ScRhZn (Cmcm) / r²SCAN / volume: 16.5 Å³ per atom
Sc5Pd4Si6 (Immm) / r²SCAN / volume: 16.6 Å³ per atom [measured: volume = 16.50 Å³/atom (293 K, diffraction)]